Calculated properties

formula & space group & experiment & method & E_form [eV per atom] \\
\hline
Li2PbSn2 & Cmmm, no. 65 & - & r2SCAN & -0.21 \\
tetragonal hafnium(IV) oxide & - & HfO2 (monoclinic, P21/c): formation enthalpy = -1117.6 kJ/mol (298 K, combustion calorimetry) & r2SCAN & -3.75 \\
Cu2GeS3 (copper germanium sulphide) & Cmc21, no. 36 & Cu2GeS3 (Cc): formation enthalpy = -214 kJ/mol (by electromotive force measurements) & HSE06 & -0.43 \\
CsNaZrO3 & I4mm, no. 107 & - & r2SCAN & -2.66 \\